Simulation summary

Crystal & Symmetry & Case & observed & Functional & Remark & Result \\
\hline
Mn3Sm2Sb4S12 & C2/m & - & - & HSEsol & 4f moments left out & Mn spin moment 4.31 μB \\
antifluorite diberyllium boride & - & - & formation enthalpy -16.7 kcal/mol, or -0.241 eV/atom (298 K) & vdW-DF2 & - & ΔE_f 0.00 eV/atom \\
B2 nickel monoaluminide & - & - & volume 11.96 Å³/atom (diffraction) & HSE06+D3 & - & mean atomic volume 11.2 Å³/atom \\
In3Gd & Pm-3m & - & - & PBE+D3 & in its own antiferromagnetic order & magnetic moment per atom 0.00 Bohr magnetons per atom \\
SnGeS3 & P2_1/c & - & volume 24.47 Å³/atom (diffraction) & SCAN & - & mean atomic volume 26.1 Å³/atom \\
1T-zirconium(IV) selenide & - & structure relaxed with r2SCAN+rVV10 & band gap 1.1 eV (1T) & r2SCANh & - & calculated band gap E_g 1.09 eV \\
A15 trimolybdenum silicide & Pm-3n & - & C44 130 GPa (single crystal, nanoindentation) & r2SCAN0 & - & stiffness matrix element C33 551 GPa; stiffness matrix element C44 137 GPa; stiffness matrix element C66 137 GPa \\
monoclinic Li2ZrO3 & C2/c & - & - & optB88-vdW & - & mean atomic volume 10.2 Å³/atom \\